Computed values

Ir3Ge7-type molybdenum antimonide, at a pressure of 4 GPa by DFT-PBE (remark: doubtful) => near-Fermi-level density of states (DOS, window half-width ≈ 0.4 eV) 0.717 states/eV per atom
KSrNbBiO6 (F-43m) by MACE-MPA-0 (machine-learned potential) => E_form -2.2 eV/atom
SnZr2N4 (Imma) by DFT-PBE => E_form -0.9 eV/atom
SbNbCl8 (C2/m) by DFT (r2SCAN) => near-Fermi-level density of states (DOS, window half-width ≈ 0.2 eV) 0.271 states/eV per atom
HfZrMo2O8 (P2/m) by DFT-PBE => magnetic moment per atom 0.3 μB/atom
tausonite (strontium titanate) by DFT-PBE => density 4.977 g/cm3, mean nearest-neighbor separation 2.134 Å, unit-cell parameter a 3.941 Å, closest interatomic contact involving titanium 1.971 Å [lab value: density = 5.13 g/cm³ (isometric, single crystal), a = 3.905 Å (cubic perovskite, bulk)]
Ge3Sc2Se3Te3 (C2/m) by DFT-PBEsol => V/N 24 Å³/atom
LaPb2TaO6 (R3), R3-type order, 59% pairs of dissimilar atoms by LAK => calculated Eg 2.8 eV
InGaO3 (Cm), under uniaxial strain of +1.5% in the [010] direction by DFT-PBEsol => maximum distance from O to its first-shell neighbors 2.203 Å, mean transverse strain ε_trans -0.443 %
GaScO3 (P3m1) by DFT-PBEsol (remark: doubtful: the cell is unstable against strain in DFT) => C11 175.3 GPa, C12 283.3 GPa, C13 61.33 GPa, C33 41.47 GPa, C44 34.33 GPa
PbCaTi2O6 (P4/mmm) by DFT (r2SCAN) => density 6.149 g/cm3, mean nearest-neighbor separation 2.098 Å, unit-cell parameter a 3.897 Å, c 7.805 Å, mean distance between the lead site and the 12 closest atoms 2.797 Å
Ta3NbAs3P (C2), biaxially strained by +1.6% in the (001) plane by DFT-PBE => unit-cell parameter a 4.940 Å, lattice constant b 11.84 Å, c 4.828 Å, density 10.48 g/cm3, mean nearest-neighbor separation 2.592 Å, min. As–1NN distance 2.605 Å
alpha-quartz SiO2 (P3221), -1% biaxial strain in the (0001) plane by non-SCC DFTB (tight binding) (remark: without LO-TO splitting) => highest phonon wavenumber at q = 0 (without LO–TO splitting) 1174 1/cm [lab value: unstrained SiO2 (P3221): highest zone-centre phonon = 1157 cm⁻¹ (1.5 K, infrared reflectivity fit)]
In3N2Sb (P3m1) by PET-OMat-S (machine-learned potential) => E_form 0.1 eV/atom
epsilon-tantalum nitride (P-62m), under uniaxial strain of +1.6% in the [0001] direction by LAK => near-Fermi-level density of states (DOS, window half-width ≈ 0.2 eV) 0.075 states/eV per atom
Zr2AlC MAX phase, biaxially strained by -1% in the (0001) plane by DFT (r2SCAN) => unit-cell parameter a 3.285 Å, c 14.67 Å, density 5.362 g/cm3, mean nearest-neighbor separation 2.477 Å, min. Zr–1NN distance 2.284 Å, maximum distance from Zr to its first-shell neighbors 2.284 Å [lab value: unstrained Zr2AlC (P63/mmc): a = 3.32, c = 14.56 Å, density = 5.3 g/cm³ (theoretical density from lattice parameters)]
HfC (hafnium carbide) (P3m1) by DFT (LDA) => near-Fermi-level density of states (DOS, window half-width ≈ 0.2 eV) 0.336 states/eV per atom
LiCu4BiO4 (C2), biaxially strained by -1.5% in the (001) plane by MACE-MPA-0 (machine-learned potential) => V/N 14 Å³/atom
Sr2TiMnSe6 (Fm-3m) by DFT-PBE => near-Fermi-level density of states (DOS, window half-width ≈ 0.2 eV) 0.438 states/eV per atom, spin polarisation of the electronic states near the Fermi level 27.71 %, maximum atom-resolved spin moment 3.289 Bohr magnetons
InGaSb2 (P3m1), under uniaxial strain of +3% in the [1-100] direction by PET-OMAD-S (machine-learned potential) => frequency of the lowest Γ-point optical mode (negative values denote imaginary frequencies) 32.55 1/cm
YScFe2O6 (P-3m1) by DFT-PBE => V/N 12 Å³/atom
anti-NiAs-type niobium nitride, initially P63/mmc by DFT-PBEsol => E_form -1.4 eV/atom [lab value: NbN (ε, hexagonal, P63/mmc): formation enthalpy = -234 kJ/mol]
Al3NPAs (P3m1), biaxially strained by -2.4% in the (0001) plane by DFT-PBE => calculated Eg 0.0 eV
CdSbSnBr (Pmmn) by DFT-PBEsol => unit-cell parameter a 4.037 Å, lattice constant b 4.308 Å, c 12.59 Å, density 6.566 g/cm3, mean nearest-neighbor separation 3.028 Å
Si2CGe (I-42d) by GFN1-xTB (tight binding) (remark: doubtful) => harmonic mean of the directional hole effective masses 1.468 mₑ
Ga3AlS6 (R3) by DFT-PBEsol (remark: doubtful) => orientationally averaged electronic relative permittivity εr,∞ 9.867, directionally averaged long-wavelength refractive index 3.141
CsTlFBr (P4mm) by DFT-PBE => V/N 38 Å³/atom
W3Mo5N8 (C2/m), under uniaxial strain of -1% in the [001] direction by DFT (r2SCAN) (remark: doubtful: the cell may not be fully relaxed) => unit-cell parameter a 12.45 Å, lattice constant b 2.846 Å, density 11.92 g/cm3, mean nearest-neighbor separation 2.159 Å, min. W–1NN distance 2.155 Å, maximum distance from W to its first-shell neighbors 2.180 Å
LaBiSc2O6 (P-3m1) by DFT (r2SCAN) => effective mass of electrons 0.53 mₑ
hcp Cd (P63/mmc) by DFT-PBEsol => near-Fermi-level density of states (DOS, window half-width ≈ 0.2 eV) 0.337 states/eV per atom, unscreened plasma energy averaged over polarisation directions 8.078 eV, bare in-plane plasma frequency ωp,ab 7.907 eV, c-axis Drude plasma frequency 8.409 eV, ρ × λ (directional average) 10.63 10⁻¹⁶ Ω m², basal-plane ρλ 10.63 10⁻¹⁶ Ω m²
TiNbCu4 (F-43m) by DFT-PBEsol (remark: doubtful) => magnetic moment per atom 0.4 μB/atom
Sn2GeSiO8 (C2/m) by vdW-DF-C09 => V/N 11 Å³/atom